{"formula": "RbNaZrF6", "sg": "P312", "xc": "DFT (LDA)", "remark": "without LO-TO splitting", "highest Γ-point phonon frequency [cm⁻¹]": 585}
{"formula": "wolframite-type magnesium molybdate", "case": "-3.6% biaxial strain in the (001) plane, other dimensions held", "xc": "DFT-r2SCAN", "lowest q = 0 optical phonon frequency ν_opt (minus sign if imaginary) [cm⁻¹]": 131.0, "mean clamped-ion dielectric constant": 4.671, "orientationally averaged refractive index in the long-wavelength limit": 2.161, "measured": "unstrained MgMoO4 (C2/m): refractive index 1.82 (powder, at 589 nm, least principal value, grain immersion in white light)"}
{"formula": "Ti₃Ru₄Cu", "sg": "Pmmm, #47", "xc": "DFT-HSE06", "N(E) within ~0.2 eV of EF [states/eV per atom]": 0.433}
{"formula": "Al₂BiPTe₄", "sg": "P2/m, #10", "xc": "DFT (LDA)", "lowest q = 0 optical phonon frequency ν_opt (minus sign if imaginary) [cm⁻¹]": -112.3}